Computed values

Cu2SiTe3 (Cmc21, #36); DFT (PBEsol); lowest optical phonon frequency at Γ (imaginary shown as negative): 37.22 cm-1
CuSiO3 (Pmma), +1.5% uniaxial strain along [010]; HSE06+D3(BJ) (remark: not the ground state); average volume per atom: 11.3 A^3/atom [observed: unstrained CuSiO3 (R-3): volume 15.50 Å³/atom (diffraction)]
Cs2PdH6 (Fm-3m, #225); DFT (PBEsol); Poisson's ratio from the Hill-averaged bulk and shear moduli: 0.320; longitudinal wave speed c_L in a polycrystal: 2.411 km s⁻¹; transverse wave speed c_T in a polycrystalline solid: 1.241 km s⁻¹; θ_D from the mean sound velocity: 154.1 K
Cd3Zn3SeTe5 (P3m1, #156), +1% [0001] uniaxial strain; DFT (r2SCAN); lowest optical phonon frequency at Γ (imaginary shown as negative): 20.70 cm-1
BaCdOPo (P63mc, #186); r2SCAN+D3(BJ)-ATM; calculated direct band gap: 1.215 eV
AlBN2 (Cm, #8), +1.5% (001) biaxial strain; r2SCAN+rVV10; elastic strain energy: 6.414 meV per atom; mean in-plane stress σ_∥ (positive = tensile): 7.863 GPa
ScCuS2 (R-3m, #166); r2SCAN+D3(BJ) (remark: doubtful: it includes the strain energy of another functional's geometry); enthalpy of formation: -1.45 eV/atom
KScTe2 (R-3m, #166); DFT (r2SCAN); average volume per atom: 32.6 A^3/atom
orthorhombic lanthanum orthotantalate; DFT (r2SCAN); average volume per atom: 13.7 A^3/atom [observed: volume 13.61 Å³/atom (diffraction)]
cadmium metaphosphate (P-31m, #162); DFT (PBEsol); enthalpy of formation: -1.94 eV/atom
AlRh2Ni (P4/mmm); HISS (remark: doubtful: a missing or small moment may come from starting with too little spin, or none); average volume per atom: 12.4 A^3/atom
Bi2OSe2 (Cmc21, #36); DFT (r2SCAN); average volume per atom: 25.1 A^3/atom